First-principles data

α-cristobalite SiO2 (P43212) by PBEsol (remark: doubtful) → unit-cell edge length c 6.976 angstrom; vs measured: a = 4.97, c = 6.93 Å (low cristobalite)
lead bromide (P63mc), nanosheet, 1-layer-thick film by rev-vdW-DF2 → calculated band gap Eg 2.78 eV; vs measured: bulk PbBr2 (Pnma): band gap = 4.1 eV (8 K, two-photon excitation spectroscopy)
KTaO3 (Amm2) by PET-MAD-S 1.6 (machine-learned potential) → highest Γ-point phonon frequency of the simulation cell 885.2 cm⁻¹
CoFe(10-10) (R-3m), 5.7 Å thick by PBEsol → highest spin magnetic moment among all atomic sites 2.822 μ_B
HfSn2GeO8 (Immm) by PBEsol → a-axis length 6.279 angstrom, lattice parameter b 6.636 angstrom, unit-cell edge length c 6.685 angstrom, theoretical density 7.350 g/cm3, mean NN distance 1.977 angstrom, avg. distance from Sn to its 6 NNs 2.062 angstrom
CeAsS(100) (P4/nmm), 3.9 Å thick by PBEsol (remark: doubtful: it includes the strain energy of another functional's geometry) → surface energy 0.83 J/m^2
SrCu2O2 (I41/amd) by r²SCAN → volume per atom 14.7 Å^3/atom
ZnCd2F2Br4 (I4/mmm) by PET-MAD-S 1.6 (machine-learned potential) → elastic constant C44 3.32 GPa, highest Γ-point phonon frequency of the simulation cell 507.0 cm⁻¹, Hill-averaged Poisson ratio 0.362
w-BN (P63mc), (11-20) surface, 7.6 Å film by PBEsol → mean NN distance 1.495 angstrom, height difference between the highest and lowest nuclei in the film 6.269 angstrom, shortest interatomic distance d_min 1.414 angstrom
pyrite-type nickel disulfide(001) (Pa-3), 11.0 Å thick by PBE → density of states N(E) averaged over approximately EF ± 0.2 eV 0.680 states/eV per atom
BeGeAsP (Pm) by LDA → density of states N(E) averaged over approximately EF ± 0.4 eV 0.063 states/eV per atom
Ba2OS(11-20) (R-3m), 6.2 Å thick by HSEsol → calculated direct band gap 2.596 eV